According to RPBE, auricupride (Cu3Au) has a bulk modulus K of 125 GPa. Experiment gives it a bulk modulus of 152 GPa.